Simulation summary

AgY2Mg (P4/mmm) / optB88-vdW / density of states within about 0.2 eV of the Fermi level 0.955 states/eV per atom / mean Fermi velocity 2.632 10⁵ m/s
beta-BeO, ε_[110] = -2%, uniaxial / Tersoff (force field) / energy relative to the unstrained cell 4.086 meV/atom / uniaxial stress, positive in tension -7.163 GPa
AlGaN2 (P3m1), under biaxial strain of +1.2% in the (10-10) plane / r2SCAN / lattice constant c 5.158 Å / density 4.664 g/cm³ / mean distance to the nearest neighbour 1.915 Å / shortest distance from Ga to its first shell of neighbours 1.941 Å / longest distance from Ga to its first shell of neighbours 1.981 Å / strain normal to the (10-10) plane -0.714 %
Bi2S2ICl (Pm) / HSE06+D3(BJ) / theoretical band gap 2.24 eV
InGa3Te3Se (P3m1), +0.75% biaxial strain in the (0001) plane / PET-OMat-S+D3(BJ) (machine-learned potential) / volume 30.1 Å³ per atom
θ-CuAl2 (I4/mcm) / WC / density of states within about 0.4 eV of the Fermi level 0.337 states/eV per atom
AgSrTeCl (P4/nmm) / LDA (remark: doubtful) / mean electronic relative permittivity 7.164 / long-wavelength refractive index (mean over directions) 2.677
AlPtTa (F-43m), ε_[110] = -2.4%, uniaxial / SevenNet-0 (machine-learned potential) / energy relative to the unstrained cell 2.502 meV/atom / uniaxial stress, positive in tension -1.567 GPa
In3GaP4 (P-43m) / r2SCAN / theoretical band gap 1.22 eV [experimental value: In0.75Ga0.25P (P63mc): band gap 1.6 eV (nanostructure, 10 K, photoluminescence assigned to band-to-band emission)]
GaAlSc6Si4 (C2/m), under biaxial strain of -1.6% in the (001) plane / r2SCAN / lowest optical phonon at the zone centre (negative if imaginary) 106.5 cm⁻¹
PbK2GeBr6 (R3), at 3 gigapascals / optB88-vdW / theoretical smallest direct gap 2.549 eV
PdNiCo (Imm2) / PBEsol / volume 11.9 Å³ per atom
tetragonal PbTiO3 (P4mm), -3.6% uniaxial strain along [100], other dimensions held / PBEsol / energy relative to the unstrained cell 13.82 meV/atom / uniaxial stress, positive in tension -9.926 GPa
cubic BaCl2 (Fm-3m) / r2SCAN / energy of formation -2.94 eV per atom [experimental value: BaCl2 (C23, Pnma): formation enthalpy -859.8 kJ/mol (298 K)]
Zn3CdSb4P4 (P1) / PBEsol / bulk modulus 46 GPa
InScN2 (P-4m2) / rSCAN / energy of mixing from InN and ScN in the F-43m structure 1.738 meV/atom